Computed values

Calculations on InGaN2 (space group P3m1) (-4.5% uniaxial strain along [1-100], other dimensions held) with MACE-MPA-0 (machine-learned potential) (remark: without LO-TO splitting) yield a highest Γ-point phonon frequency of 667 cm^-1.
Calculations on AlPtMo6 (space group Pm-3) (uniaxial strain ε = -2% along [001]) with SevenNet-0 (machine-learned potential) yield a V/N of 15 A^3/atom.
With LDA, we obtain for ZrPCl (space group P3m1) ((0001)-plane biaxial strain: +1.2%) (remark: without LO-TO splitting) a highest Γ-point phonon frequency of 354 cm^-1.
With PBEsol, we obtain for CdCaB4H16 (space group Cmm2) a heat of formation of -0.2 eV/atom.
Calculations on germanium selenide (space group Fm-3m) (keeping the SnSe lattice) with PBEsol yield an average nearest-neighbor distance ⟨dNN⟩ of 2.971 Å and a ⟨dNN⟩ (Ge site, 6-fold coordination) of 2.971 Å.
Calculations on MnRbAs3O9 (space group P-6c2) with PBE+U yield a cell parameter a of 7.204 Å and a unit-cell parameter c of 10.65 Å.
Experimentally, SbOF (Pnma) has a = 8.873, b = 4.099, c = 5.483 Å (diffraction, on the paper's own axes). Calculations on L-antimony(III) oxyfluoride with PBE+D3(BJ) yield a cell parameter a of 8.725 Å, a b-axis length of 4.121 Å, a theoretical density of 5.279 g/cm^3, an average nearest-neighbor distance ⟨dNN⟩ of 2.016 Å and a minimum distance from Sb to any other atom of 2.008 Å.
Calculations on SnInAg2 (space group P-6m2) with LDA (remark: doubtful) yield an average electron speed at the Fermi level of 9.562 10⁵ m/s.
In the lab, unstrained V2O3 (R-3c) shows a volume of 9.86 Å³/atom (diffraction). Calculations on karelianite (vanadium(III) oxide) ((10-10)-plane biaxial strain: -1%) with PBEsol yield a V/N of 9 A^3/atom.
With PBEsol, we obtain for SrCaO2 (space group Pnma) a V/N of 16 A^3/atom.
With MACE-MPA-0 (machine-learned potential), we obtain for Pb2AlNbO6 (space group P4/mmm) an elastic stiffness c44 of 98.31 GPa.
With SevenNet-0 (machine-learned potential), we obtain for Ni6CoMn (space group P4/mmm) a heat of formation of 0.0 eV/atom.
Calculations on LuVHg (space group I4mm) with PBE (remark: not the ground state) yield a net magnetic moment μ of 1.1 μ_B/atom.
With HSE06, we obtain for Sc4Y3N7 (space group C2/m) (on the lattice of Sc4In3N7) a calculated minimum vertical band gap of 1.434 eV.
With PBE, we obtain for HfBa3F10 (space group Pmmm) a calculated minimum vertical band gap of 5.324 eV.
Calculations on ZrCo2Si2 (space group I4/mmm) with SevenNet-l3i5 (machine-learned potential) yield a V/N of 14 A^3/atom.
In the lab, Li2SrSiO4 (P3121) at ambient pressure shows a = 5.023, c = 12.457 Å. Calculations on Li2SrSiO4 (space group P3121) (at 10 GPa) with PBEsol yield a cell parameter a of 4.859 Å, a unit-cell parameter c of 12.12 Å, a theoretical density of 3.892 g/cm^3, an average nearest-neighbor distance ⟨dNN⟩ of 1.795 Å, a shortest Li nearest-neighbour distance of 1.855 Å and a longest Li bond length in the first coordination shell of 1.941 Å.
With PBE, we obtain for SnRb2O2 (space group P2_12_12_1) ((001)-plane biaxial strain: -1%) a longest Sn bond length in the first coordination shell of 2.114 Å and a perpendicular strain ε⊥ along the (001) normal of 0.299 %.
Calculations on VTi3In2O9 (space group C2/m) with PBE+U yield a cell parameter a of 19.25 Å, a b-axis length of 3.806 Å, a unit-cell parameter c of 12.21 Å and an interaxial angle β in the conventional cell of 106.4 °.
When unstrained HfO2 (amorphous) is measured, the band gap is 5.7 eV (electron energy loss spectroscopy). Calculations on hafnia (space group P4_2/nmc) ((001)-plane biaxial strain: +2.25%) with SCAN yield a calculated E_gap of 4.7 eV.
With PBE, we obtain for Co5PdGe2Si (space group Amm2) (on the lattice of Pt5PdGe2Si) a density of states within about 0.2 eV of the Fermi energy of 1.075 states/eV per atom, a near-EF spin polarization of -73.75 % and a maximum local spin moment of 1.405 μ_B.
Calculations on Pb2RuSnO6 (space group P4/mmm) with PBEsol yield a heat of formation of -1.2 eV/atom.
Calculations on ordered CdS0.75Te0.25 (space group P3m1) with PBEsol0 yield a calculated minimum vertical band gap of 1.063 eV.
Measurements on S (Fddd) find a volume of 25.32 Å³/atom (diffraction). Calculations on S (space group C2/m) with PBEsol yield a V/N of 17 A^3/atom.
With PBE, we obtain for BiSnCuCo (space group P3m1) (keeping the AuCuSnBi lattice) an average nearest-neighbor distance ⟨dNN⟩ of 2.678 Å and a ⟨dNN⟩ (Co site, 8-fold coordination) of 2.774 Å.
Calculations on Zn8S5Se3 (space group P3m1) (-1% biaxial strain in the (0001) plane) with HSE06@PBE yield a calculated minimum vertical band gap of 2.496 eV.
Calculations on SnGe3Se4 (space group Pm) (+2% uniaxial strain along [100], other dimensions held) with LDA (remark: doubtful) yield a harmonic mean of the directional hole effective masses of 0.386 mₑ.
With LDA+U, we obtain for MnSnTa2O8 (space group C2/m) (spins ferromagnetic) a maximum local spin moment of 4.470 μ_B.
With PBEsol, we obtain for BiRbLi2I6 (space group Fm-3m) a lowest optical-branch frequency at the BZ center (negative for an imaginary mode) of -146.7 cm^-1.
With MACE-MPA-0 (machine-learned potential), we obtain for Sc3In2N5 (space group I4/mmm) a V/N of 12 A^3/atom.
With MACE-MPA-0 (machine-learned potential), we obtain for Zr2TiSe6 (space group P-3m1) a lowest optical-branch frequency at the BZ center (negative for an imaginary mode) of 33.87 cm^-1.
Calculations on BiLiCs2Cl6 (space group P4/mmm) with PET-OMat-S (machine-learned potential) yield a lowest optical-branch frequency at the BZ center (negative for an imaginary mode) of -124.9 cm^-1.